Simulation summary

Within r2SCAN+rVV10, NaF in P4₂/m (remark: without LO-TO splitting) is found to have an ω_max(Γ) of 404 cm-1. As measured, NaF (Fm-3m) has a highest zone-centre phonon of 250.5 cm⁻¹.
KTlCl₂ in Fm3̄m was studied in DFT-r2SCAN (remark: without LO-TO splitting), where its ω_max(Γ) equals 137 cm-1.
ZrTiO₄ in P2₁2₁2 was studied in DFT-r2SCAN (remark: without LO-TO splitting), where its ω_max(Γ) equals 791 cm-1. When ZrTiO4 (zirconium titanate, Zr/Ti disordered, Pbcn) is measured, the highest zone-centre phonon is 790 cm⁻¹ (powder, Raman spectroscopy).
Na₃Cu₃P₂ in R3̄m was studied in r2SCAN+rVV10 (remark: without LO-TO splitting), where its ω_max(Γ) equals 398 cm-1.
Tl₂PdAs₂Se₆ in P3̄ was studied in r2SCAN+rVV10 (remark: without LO-TO splitting), where its ω_max(Γ) equals 272 cm-1.
rutile SnO₂ in P4₂/mnm was studied in r2SCAN+rVV10 (remark: without LO-TO splitting), where its ω_max(Γ) equals 772 cm-1. When it is measured, the highest zone-centre phonon is 779.5 cm⁻¹ (rutile, powder, 80 K, Raman spectroscopy).
Within r2SCAN+rVV10, Cs₃Lu₃Hf₂S₁₀ in Cm (remark: without LO-TO splitting) is found to have an ω_max(Γ) of 326 cm-1.
Y₂O₂(CN₂) in P3̄m1 was studied in r2SCAN+rVV10 (remark: without LO-TO splitting), where its ω_max(Γ) equals 2135 cm-1.
KBr₂Cl in P4/mmm was studied in r2SCAN+rVV10 (remark: without LO-TO splitting), where its ω_max(Γ) equals 266 cm-1.
Within r2SCAN+rVV10, NaYSe₂ in R3̄m (remark: without LO-TO splitting) is found to have an ω_max(Γ) of 224 cm-1.
BeGeO₃ in Cc was studied in DFT-r2SCAN (remark: without LO-TO splitting), where its ω_max(Γ) equals 1013 cm-1.
Within DFT-r2SCAN, NaSbTe2 in Fd-3m (remark: without LO-TO splitting) is found to have an ω_max(Γ) of 160 cm-1.
Within DFT-r2SCAN, NaAl(SO₄)₂ in R3̄ (remark: without LO-TO splitting) is found to have an ω_max(Γ) of 1304 cm-1.
ErScO₃ in R3̄ was studied in DFT-r2SCAN (remark: without LO-TO splitting), where its ω_max(Γ) equals 632 cm-1.
Li₂TiWO₆ in R3 was studied in DFT-HSE06 (remark: without LO-TO splitting), where its ω_max(Γ) equals 868 cm-1.
KGe₃TaO₉ in P6̄c2 was studied in DFT-r2SCAN (remark: without LO-TO splitting), where its ω_max(Γ) equals 987 cm-1. Experimentally, it has a highest zone-centre phonon of 976 cm⁻¹ (powder, Raman).